First-principles data

BLYP+D3(BJ) run on Na2LiSb (P63mc) finished: hole effective mass (harmonic mean over directions) = 0.325 m_e, ΔE_mix vs. P63/mmc Na₃Sb and P63/mmc Li₃Sb = 54.40 meV atom⁻¹
DFT (r2SCAN) run on TaNbGe (P3m1) finished: room-temperature resistivity = 25 micro-ohm cm
DFT-PBEsol run on beta-LiPb finished: a-axis lattice constant = 3.510 Å, mass density = 8.220 g/cc, mean nearest-neighbour distance = 3.040 Å; vs measured: a = 3.561 Å (B2)
DFT-PBE run on TiGe3 (I4/mmm), on the lattice of TiGa3 finished: density of electronic states g(E) within roughly 0.2 eV on either side of the Fermi level = 0.563 states/eV per atom, average Fermi velocity = 4.619 10⁵ m/s
LAK run on MgSe₂ (Pa-3, no. 205), lattice parameters set to MgTe₂ values finished: electron effective mass m* = 0.68 m_e
PET-MAD-S 1.6 (machine-learned potential) run on NbTaMo₂ (Fm-3m, no. 225) finished: longitudinal wave velocity of the polycrystalline aggregate = 4.738 km s⁻¹, transverse sound velocity vt of the polycrystalline aggregate = 2.527 km s⁻¹, Debye temperature from elastic constants = 328.1 K
r2SCAN+rVV10 run on hexagonal graphite (C), (0001) in-plane biaxial strain of +1.2% finished: atomic volume = 9 Å³ per atom; vs measured: unstrained C (P63/mmc): volume = 8.82 Å³/atom (diffraction)
SevenNet-l3i5 (machine-learned potential) run on Pt₂Si (I4/mmm, no. 139) (remark: doubtful: this method may have relaxed the cell to another structure than the given one) finished: atomic volume = 16 Å³ per atom; vs measured: volume = 15.49 Å³/atom (diffraction)
PET-OMAD-S (machine-learned potential) run on Ti₃AlGe (Pm-3m, no. 221) finished: lowest zone-centre optic mode frequency (negative when imaginary) = -106.6 cm^-1
PET-MAD-S 1.6 (machine-learned potential) run on hawleyite (CdS), (001) in-plane biaxial strain of -3.6% finished: E_strained − E_unstrained = 8.961 meV atom⁻¹, mean in-plane stress σ∥ (positive = tensile) = -1.675 GPa
PET-OMAD-S (machine-learned potential) run on α-Sn (Fd-3m), at 4 GPa finished: atomic volume = 32 Å³ per atom; vs measured: Sn (Fd-3m) at ambient pressure: volume = 34.19 Å³/atom (diffraction)
DFT-PBEsol run on wurtzite GaN, -2% axial strain in the [0001] direction finished: arithmetic mean of the Voigt and Reuss shear moduli = 106.4 GPa, Young's modulus (Voigt–Reuss–Hill average) = 271.1 GPa, C11 = 350.1 GPa, C12 = 136.4 GPa, C13 = 110.8 GPa; vs measured: unstrained GaN (P63mc): Young's modulus = 294 GPa, C11 = 390 GPa (single crystal, 300 K), C12 = 145 GPa (single crystal, 300 K); unstrained GaN (wurtzite, P63mc): shear modulus = 121 GPa (single crystal, indentation), C13 = 106 GPa (single crystal, bulk)
DFT-PBEsol run on HfTi3N4 (Cmmm) finished: ΔEf = -1.9 eV/atom
DFT-PBEsol run on AgCuAl (P3m1, no. 156) finished: C13 = 79.76 GPa, C33 = 218.4 GPa, C44 = 37.16 GPa, νH = 0.353, longitudinal wave velocity of the polycrystalline aggregate = 4.784 km s⁻¹, transverse sound velocity vt of the polycrystalline aggregate = 2.281 km s⁻¹
DFT (r2SCAN) run on Zr₃CN₂ (P-3m1, no. 164) finished: density of electronic states g(E) within roughly 0.2 eV on either side of the Fermi level = 0.288 states/eV per atom
DFT (r2SCAN) run on ZrRuNiSi₂ (I-4m2, no. 119) finished: atomic volume = 14 Å³ per atom
AM05 run on 2H-ZnS (remark: without LO-TO splitting) finished: highest Γ-point phonon frequency = 334 cm^-1; vs measured: ZnS (F-43m): highest zone-centre phonon = 278 cm⁻¹ (at 16 K, by Raman scattering)
DFT-PBEsol run on NbGa3 (I4/mmm) finished: room-temperature resistivity = 24 micro-ohm cm
DFT-PBEsol run on Cu2InScO4 (R-3m) finished: calculated direct gap Eg,dir = 1.061 eV
DFT-PBEsol run on La3PbTe4 (Pm-3m) finished: transverse sound velocity vt of the polycrystalline aggregate = 1.757 km s⁻¹, Debye temperature from elastic constants = 182.5 K
GFN1-xTB (tight binding) run on TiSi₃C₄ (P-4m2, no. 115), (001) in-plane biaxial strain of +2% (remark: doubtful) finished: hole effective mass (harmonic mean over directions) = 1.389 m_e
DFT-PBEsol run on zincblende GaP (F-43m, no. 216) finished: a-axis lattice constant = 5.437 Å, mass density = 4.161 g/cc, mean nearest-neighbour distance = 2.354 Å, Ga–neighbour distance averaged over the 4 closest atoms = 2.354 Å; vs measured: a = 5.447 Å (cubic, 77 K), density = 4130 kg/m³ (cubic -43m)
DFT (r2SCAN) run on VNb2CN2 (P-6m2) finished: ρ × λ parallel to the c axis = 69.40 10⁻¹⁶ Ω m², νH = 0.244, longitudinal wave velocity of the polycrystalline aggregate = 8.730 km s⁻¹, transverse sound velocity vt of the polycrystalline aggregate = 5.076 km s⁻¹, Debye temperature from elastic constants = 770.0 K
PET-OMAD-S (machine-learned potential) run on KCuP (P6₃/mmc, no. 194) finished: bulk modulus = 45 GPa
PET-OMat-S (machine-learned potential) run on TaNbC2 (P-6m2) finished: atomic volume = 13 Å³ per atom
DFT (r2SCAN) run on D022 NbPd₃ finished: atomic volume = 15 Å³ per atom; vs measured: volume = 15.01 Å³/atom (diffraction)
PET-OMAD-S (machine-learned potential) run on Cs₂PtC₂ (P-3m1, no. 164) finished: bulk modulus = 38 GPa
DFT (LDA) run on BaH₂ (Fm-3m, no. 225) finished: calculated direct gap Eg,dir = 1.438 eV
PET-OMAD-S (machine-learned potential) run on antifluorite Li₂Te finished: arithmetic mean of the Voigt and Reuss shear moduli = 15.36 GPa, Young's modulus (Voigt–Reuss–Hill average) = 38.85 GPa, C11 = 43.75 GPa, C12 = 19.41 GPa, C44 = 17.94 GPa, highest zone-center phonon frequency of the computed cell = 383.4 cm^-1
MACE-MPA-0 (machine-learned potential) run on TaMoW₂ (P4/mmm, no. 123) finished: atomic volume = 16 Å³ per atom
DFT-PBEsol run on calcite-type ScBO₃, lattice parameters set to InBO₃ values finished: electron effective mass m* = 1.52 m_e
PET-MAD-S 1.6 (machine-learned potential) run on MgZnO₂ (R-3m, no. 166), (0001) in-plane biaxial strain of +3% finished: atomic volume = 10 Å³ per atom